Compound & Symmetry & Case & Functional & Result & lab value \\
\hline
CdZnMo$_{2}$O$_{8}$ & P2 & - & DFT (PBEsol) & density 5.902 g/cm³; mean distance to the nearest neighbour 1.870 Å; lattice constant a 4.839 Å; lattice constant b 5.847 Å; lattice constant c 4.949 Å; β of the conventional cell 90.50 ° & - \\
In$_{2}$GaAlAs$_{2}$P$_{2}$ & P1 & Sn$_{In}$ center (site 1 of 4), 1 in 8 & DFT (PBEsol) & lattice constant a 4.098 Å; lattice constant b 7.096 Å; lattice constant c 14.13 Å; mean distance from the doped site to its 4 nearest neighbours 2.584 Å; change in volume per atom 0.908 % & - \\
tetrataenite (NiFe) & - & neutral B$_{i}$ center, 32-atom cell, Fe-rich & DFT (PBEsol) & formation energy 0.5 eV & - \\
(100)-oriented MgZn$_{4}$O$_{5}$ surface & C2/m & 8.7 Å film & HSEsol & electron affinity 4.7 eV & Zn0.8Mg0.2O (P63mc): electron affinity = 3.7 eV (film, UPS and UV-vis Tauc gap) \\